DFT results

Formula & Space group & Case & Theory & Remark & Result & lab value \\
\hline
TiIr2Al & Fm-3m, cubic & - & TM & - & mean atomic volume 14.2 Å3/atom & - \\
SnC2O4 & C2/c, monoclinic & (001) biaxial strain, ε = -0.5% & r²SCAN+rVV10 & - & lattice parameter a 10.20 angstrom; lattice parameter b 5.365 angstrom; c-axis length 8.088 angstrom; mass per unit volume 3.748 g/cm³; mean nearest-neighbor separation 1.398 angstrom; shortest Sn–neighbor distance in the first coordination shell 2.245 angstrom & SnC2O4 (C2/c): a = 10.33, b = 5.48, c = 8.2 Å (powder X-ray diffraction, on the paper's own axes) \\
Pd2TeSeO6 & Cm, monoclinic & under uniaxial strain of +1% in the [010] direction & rVV10 & doubtful & direction-averaged hole mass mh (harmonic mean) 2.471 mₑ & - \\
LaAu5 & F-43m & - & HSE06 & without LO-TO splitting & highest optical phonon frequency at Γ 204 1/cm & - \\
Cd3STe2 & P3m1, trigonal & - & PET-OMAD-S (machine-learned potential) & - & bulk modulus B0 44 GPa & - \\
C10H10AuN2Te8 & P-1 & - & LDA & - & calculated bandgap 0.00 eV & - \\
In3Ga2N5 & I-4m2, tetragonal & - & HSE06 & - & calculated bandgap 1.11 eV & - \\
CBrN & Imm2, orthorhombic & - & HSE06+D3 & - & mass per unit volume 2.280 g/cm³; mean nearest-neighbor separation 1.364 angstrom; lattice parameter b 6.564 angstrom; c-axis length 5.704 angstrom; mean distance between the Br site and its first-shell neighbors 1.779 angstrom & CBrN (Pmmn): density = 2.015 g/cm³ (293 K) \\
Hf3Rh5 & Pbam, orthorhombic & - & HSE06 & - & calculated bandgap 0.00 eV & - \\
TiIrO4 & Pmmm, orthorhombic & - & BEEF-vdW & - & mean density of states in a window of roughly ±0.4 eV centred on EF 0.318 states/eV per atom & - \\
CaAu5Si2 & Immm, orthorhombic & under uniaxial strain of +0.5% in the [010] direction & rMS-RPBEl & - & mean density of states in a window of roughly ±0.2 eV centred on EF 0.309 states/eV per atom & - \\
Ta2CrZn & P4/mmm & - & HSE06 & - & θD from the mean sound velocity 353.4 K & - \\
Ta8Ru3Mg & P4/mmm, tetragonal & - & PBEsol & without LO-TO splitting & highest optical phonon frequency at Γ 293 1/cm & - \\
Co3Al2 & R-3m, rhombohedral & under uniaxial strain of +1.6% in the [0001] direction & PBEsol & - & magnetic moment per atom 0.52 μB/atom & - \\
O'3-NaNiO2 & C2/m & +1.5% biaxial strain in the (001) plane, other dimensions held & r²SCAN+rVV10 & - & magnetic moment per atom 0.25 μB/atom & - \\
Mg2CdZn2Te5 & I-4m2, tetragonal & - & PET-MAD-S 1.6 (machine-learned potential) & - & elastic constant C44 22.50 GPa; Poisson's ratio (Hill) 0.314; polycrystalline P-wave velocity 3.592 km/s; transverse acoustic velocity vT in polycrystalline form 1.871 km/s; θD from the mean sound velocity 196.7 K & - \\